Computed values

tetragonal ZrTi₃Nb₂N₆ (P4/mmm), under uniaxial strain of +3% in the [100] direction by r²SCAN => electronic density of states near the Fermi level (within about 0.4 eV) 0.445 states/eV per atom, energy relative to the unstrained structure 11.17 meV atom⁻¹, longitudinal stress in uniaxial tension (+) or compression (−) 11.37 GPa
orthorhombic AlTaO₄ (Cmc2₁), ε_biax = -0.75% in the (001) plane by PET-OMat-S (machine-learned potential) => energy relative to the unstrained structure 1.165 meV atom⁻¹, average of the two in-plane principal stresses (tension taken as positive) -2.132 GPa
hexagonal ordered Hf₀.₅Zr₀.₅N (P6̄m2) by PET-OMat-S (machine-learned potential) (remark: without LO-TO splitting) => highest optical phonon frequency at Γ 626 1/cm
tetragonal Sr₆N₂PSb (P4/mmm) by PBE+D3(BJ) => me* 0.23 m0
tetragonal ordered Hf₀.₅Ti₀.₅O₂ (I4̄m2), at 12 GPa by PBEsol => cell volume per atom 11.8 Å^3/atom
tetragonal Rb₂NiO₂ (I4/mmm) by MACE-MPA-0 (machine-learned potential) => Hill shear modulus 15.99 GPa, E_Hill 40.09 GPa, elastic modulus C11 35.08 GPa, elastic modulus C12 14.42 GPa, elastic modulus C13 17.17 GPa, elastic modulus C33 103.2 GPa
Eu3Sb5O12 (I-43m) by PBEsol => a-axis lattice constant 10.84 Å, D_calc 6.561 g cm⁻³, mean NN distance 2.040 Å; vs lab value: a = 11.036 Å (diffraction)
tetragonal Cs₃CoBr₅ (I4/mcm), ε_biax = +2% in the (001) plane by rSCAN => net magnetic moment μ 0.33 μB/atom
monoclinic BaMgOSe (Pm) by SevenNet-l3i5 (machine-learned potential) => lowest zone-center optical phonon frequency (negative if imaginary) 26.94 1/cm
hexagonal Co₄C₂AsCl (P6̄m2) by r²SCAN => electronic density of states near the Fermi level (within about 0.2 eV) 0.398 states/eV per atom
tetragonal Pt₆GaAs (P4/mmm) by PET-OMAD-S (machine-learned potential) => elastic modulus C44 55.75 GPa, ν_VRH 0.391, aggregate compressional wave velocity VP 3.967 km s⁻¹, S-wave velocity of the polycrystalline material 1.676 km s⁻¹, θD^el 228.7 K
tetragonal TiSnS₄ (I4̄) by r²SCAN => K0 15 GPa
tetragonal Pb₂HfSnO₆ (I4/m) by PBEsol => me* 0.30 m0
rhombohedral BiAlO₃ (R3m), ε_biax = +1.5% in the (0001) plane by PET-OMat-S (machine-learned potential) => cell volume per atom 11.8 Å^3/atom
orthorhombic Cs₂Al₂Br₃Cl₃ (Fmm2) by LDA => me* 0.33 m0
cubic Ni (Fm3̄m), non-spin-polarized by r²SCAN (remark: doubtful) => electronic density of states near the Fermi level (within about 0.4 eV) 2.046 states/eV per atom
trigonal TiMoSSe₃ (P3m1), cell parameters taken from WMoSSe₃ by LDA (remark: doubtful) => electronic density of states near the Fermi level (within about 0.2 eV) 0.297 states/eV per atom
cubic In₄Si₃O₁₂ (I4̄3d) by MACE-MPA-0 (machine-learned potential) (remark: without LO-TO splitting) => highest optical phonon frequency at Γ 963 1/cm
BaTaO3 (Pm-3m) by PBE => electronic density of states near the Fermi level (within about 0.2 eV) 0.232 states/eV per atom
orthorhombic CsGeClI₂ (Pmmm) by PBE (remark: without LO-TO splitting) => highest optical phonon frequency at Γ 137 1/cm
orthorhombic NaMgHBr₂ (Pmmm) by PBE => cell volume per atom 22.1 Å^3/atom
ReSSe, sheet, on the lattice of WSSe by PET-OMat-S (machine-learned potential) (remark: without LO-TO splitting) => highest optical phonon frequency at Γ 369 1/cm
trigonal CuGaS₂ (P3m1), ε_biax = -1% in the (0001) plane by PBEsol (remark: doubtful) => mean NN distance 2.241 Å, d_min(S–first shell) 2.223 Å
wurtzite ZnS (P6₃mc) by Stillinger-Weber (force field) => elastic modulus C44 20.43 GPa; vs lab value: C44 28.6 GPa